Computed values

Q: What does PBEsol give for a (100)-oriented CGeSi$_4$ surface [Imm2] (d$_{slab}$ = 7.2 Å)?
A: The work function is 4.82 eV.

Q: What does PBE give for a (010)-oriented CuCoSi$_2$ surface [Pmn2$_1$] (d$_{slab}$ = 10.3 Å)?
A: The work function is 4.57 eV.

Task: estimate the r2SCAN+D3(BJ) result for a sheet of InSbSe3 [C2/m] (2 layers).
Answer: work function 5.49 eV

Q: What does r2SCAN+rVV10 give for the (100) surface of YCo2Ge2 [I4/mmm] (7.8 Å film) (remark: doubtful: it includes the strain energy of another functional's geometry)?
A: The surface energy is 2.20 J/m2.

Task: estimate the PBE+D3(BJ) result for Cd$_3$ZnSe$_4$ [I$\bar{4}$2m] (remark: doubtful: the cell and its end members may not have kept one structure).
Answer: energy of mixing from ZnSe and CdSe in the P4/nmm structure 17.13 meV/atom

Task: estimate the LDA result for the (100) surface of costibite CoSbS [Pmn21] (9.1 Å film).
Answer: work function 4.95 eV

Q: What does PBE give for the neutral point defect v$_{\mathrm{Ga}}$ in GaP [I$\bar{4}$m2] (32-atom simulation cell, +1.2% equibiaxial strain parallel to (001))?
A: The mean outward shift of the defect site's first shell of neighbours is -0.066 Å and the largest shift of a host atom is 0.069 Å.

Q: What does optB86b-vdW give for MoC [P6$_3$/mmc]?
A: The density of states within about 0.4 eV of the Fermi level is 0.356 states/eV per atom.

Q: What does PBEsol give for NbCr2Ga [Ama2]?
A: The volume is 13.4 Å³/atom.

Q: What does r2SCAN give for a (001)-oriented NaCl-type ScP surface (d$_{slab}$ = 13.3 Å) (remark: doubtful: it includes the strain energy of another functional's geometry)?
A: The surface energy is 0.83 J/m2.

Q: What does PBEsol give for a neutral N vacancy (next to 3 Sn) in Sn3Si3N8 [P-6] (28-atom cell) (remark: doubtful)?
A: The net spin moment of the cell is 1 μB and the largest spin moment on one atom is 0.042 μB.

Task: estimate the rev-vdW-DF2 result for a (001)-oriented MoW$_2$Si$_6$ surface [Fmmm] (d$_{slab}$ = 20.4 Å).
Answer: work function 4.58 eV

Q: What does PBE give for Nb substituting for W in WMoSe3Te [P3m1] (1 in 4) (remark: doubtful: the moment doesn't fit the electron count, so bands are partly filled on this k-mesh)?
A: The net spin moment of the cell is 0.623 μB and the largest spin moment on one atom is 0.145 μB.

In the lab, CdO (Fm-3m) shows a mean surface energy of 0.5 J/m² (rough surface enthalpy from heat of dissolution of powder, heat of solution calorimetry).
Q: What does LDA give for a (001)-oriented CdO surface [Fm$\bar{3}$m] (d$_{slab}$ = 7.0 Å)?
A: The surface energy is 0.95 J/m2.

Q: What does LDA give for a (11$\bar{2}$0)-oriented α-NaFeO2-type HfSrN$_2$ surface [R$\bar{3}$m] (d$_{slab}$ = 6.6 Å)?
A: The surface energy is 1.70 J/m2.

When Ga2S3 (Cc) is measured, the volume is 21.34 Å³/atom (294 K, diffraction).
Task: estimate the PBE result for Ga$_2$S$_3$ [R$\bar{3}$c].
Answer: volume 18.7 Å³/atom

Q: What does PBEsol give for a (11$\bar{2}$0)-oriented CsBrF$_6$ surface [R$\bar{3}$] (d$_{slab}$ = 11.9 Å)?
A: The surface energy is 0.06 J/m2.

Task: estimate the LDA result for Y$_2$AsPO$_8$ [I$\bar{4}$m2].
Answer: energy of formation -2.97 eV/atom

Task: estimate the r2SCAN result for a (001)-oriented Al$_2$Ni surface [Immm] (d$_{slab}$ = 16.0 Å).
Answer: density of states within about 0.2 eV of the Fermi level 0.434 states/eV per atom

Q: What does PBEsol give for Pb4TeS2Se [Pmmm]?
A: The bulk modulus is 51 GPa.

Task: estimate the PBE+D3(BJ) result for the neutral point defect Te$_{\mathrm{i}}$ in W$_4$Se$_7$Te [P3m1] (36-atom supercell, elemental reference states).
Answer: defect formation energy 2.93 eV

Task: estimate the LAK result for a (11$\bar{2}$0)-oriented R8 Si surface (16.5 Å film with H-terminated surfaces).
Answer: electron affinity 3.88 eV

Task: estimate the PBE result for a (100)-oriented CaCO surface [I4mm] (d$_{slab}$ = 5.4 Å).
Answer: density of states within about 0.2 eV of the Fermi level 0.681 states/eV per atom

Task: estimate the TPSS result for the neutral point defect In$_{\mathrm{Sc}}$ (site 3 of 3) in InScN$_2$ [Pmm2] (24-atom supercell).
Answer: computed widest gap near the Fermi level 1.384 eV and computed gap between filled and empty levels 1.384 eV

Task: estimate the PBE result for YOCl [P4/nmm].
Answer: computed smallest direct gap 4.892 eV

Q: What does PBEsol give for NbZrN$_2$ [P4/mmm]?
A: The density of states within about 0.4 eV of the Fermi level is 0.432 states/eV per atom.

Task: estimate the PBEsol result for the neutral point defect v$_{\mathrm{Ti}}$ (site 3 of 3) in Ti$_5$CP$_4$ [C2/m] (30-atom supercell, elemental reference states).
Answer: defect formation energy 4.44 eV

Experiment gives CeB6 (Pm-3m) an ordered moment of 0.7 μB (CaB6 type, for Ce, 1.3 K).
Task: estimate the LDA result for CeB$_6$ [Pm$\bar{3}$m].
Answer: largest spin moment on one atom 0.475 μB

Q: What does r2SCAN give for a (101)-oriented Bi$_2$O$_2$Se surface [I4/mmm] (d$_{slab}$ = 11.1 Å)?
A: The mean distance to the nearest neighbour is 2.342 Å, the distance between the film's outermost nuclei is 9.699 Å and the shortest distance between two atoms is 2.147 Å.

Q: What does LDA give for a (010)-oriented Al$_3$AsSb$_2$ surface [Imm2] (d$_{slab}$ = 6.3 Å)?
A: The surface energy is 0.77 J/m2.

Task: estimate the PET-OMat-S (machine-learned potential) result for La3Sc [Imm2] (remark: without LO-TO splitting).
Answer: top optical phonon 116 cm-1

Q: What does PW91 give for HfZrNbN3 [I4mm]?
A: The density of states within about 0.2 eV of the Fermi level is 0.359 states/eV per atom.